YAu (Cmcm) by r2SCAN -> ΔH_f -0.96 eV per atom
Ag3SbTe3 (R-3) by AMSET (on r²SCAN's bands) -> μ_n in the cell 162.1 cm²/Vs, hole mobility μ_p in the solar cell 67.7 cm²/Vs
K3TeCl (Pnma) by r²SCAN+rVV10 -> modulus of rigidity (G) 6 GPa, Young's modulus (Y) 15 GPa
LuCo2 (Fd-3m) by LDA -> mean atomic volume 13.2 Å3/atom; vs expt.: volume = 15.06 Å³/atom (diffraction)
Ti7Ni3 (P6_3mc), (11-20)-oriented surface, no spin by r2SCAN -> surface energy 2.01 J/m²
erniggliite (Tl2SnAs2S6) by HSE06 with spin-orbit coupling -> difference between the direct and fundamental band gaps (HSE06+SOC) 0.13 eV, decrease in the HSE06 bandgap on including SOC 0.03 eV
alpha-dilithium oxide by derived from r²SCAN and from AFQMC on cohesion (with the RPA's size correction) -> E_coh/V (AFQMC) 0.5053 eV/Å³
Ti3AlN (Pm-3m) by r2SCAN -> modulus of rigidity (G) 28 GPa, Young's modulus (Y) 81 GPa
Ba2CuO2Se (P4/mmm) by r2SCAN -> magnetic moment 0.00 μB/atom
CaSc2F8 (I-42m), (114) surface by r2SCAN -> surface energy 0.60 J/m²
BaInO3 (Pm-3m) by r2SCAN -> mean atomic volume 15.1 Å3/atom
YMo16O44 (P1) by r²SCAN+U -> calculated E_gap 0.90 eV
Mn2Fe7 (P-3m1), (10-13)-oriented surface by r2SCAN -> work function φ 4.54 eV
Mg2Ni7 (C2/m), (20-1)-oriented surface by r2SCAN -> surface energy 1.85 J/m²
Cu2CdGeTeS3 (Cm) by r2SCAN -> magnetic moment 0.00 μB/atom
Sc2GeN (P6_3/mmc) by r²SCAN+rVV10, quasi-harmonic to first order -> r²SCAN orientation-averaged coefficient of linear thermal expansion at 300 K 9.4 ppm/°C, r2SCAN average linear TEC in the range 300–1000 K 10.5 ppm/°C, Grüneisen γ (300 K, r²SCAN) 1.59, thermal pressure coefficient αK_T at 300 K calculated with r²SCAN 3.67 MPa/K, α_a (300 K, r2SCAN) 11.3 ppm/°C, α_b (300 K, r2SCAN) 11.3 ppm/°C
Cu2HgSnTe3Se (Cm) by r2SCAN -> magnetic moment 0.00 μB/atom
Cd3BeTe4 (P-43m) by r²SCAN+rVV10 -> bulk modulus B 46 GPa
MnFeGa (P6_3/mmc), (10-12)-oriented surface by r2SCAN -> surface energy 1.59 J/m²
NaLiS (P4/nmm) by r2SCAN -> ΔE_rxn for S(s) loss 3.88 eV per S atom, weight loss as sulfur in the first decomposition step 25.9 %
Na3BiO4 (P2/c) by r2SCAN -> density ρ 5.48 g cm⁻³, formation energy ΔE_cp relative to the most competing phases -73 meV atom⁻¹, cohesive energy (E_coh) 3.64 eV per atom
ScFe3B2 (P6/mmm) by r2SCAN (remark: the magnetic order is undecided) -> site magnetic moment (max.) 1.89 μB, volume magnetization μ_0M 0.85 T, Fermi-level spin polarization magnitude 52 %, magnetic energy difference ΔE = E_other − E_FM (lowest-energy other order) 0.0 meV per magnetic atom
chalcopyrite lithium aluminum ditelluride by HSE06 -> calculated direct band gap 3.13 eV, calculated E_g (with SOC) 2.88 eV
Cu3SiTe4 (I-42m) by r²SCAN+rVV10 -> ΔH_f -0.12 eV per atom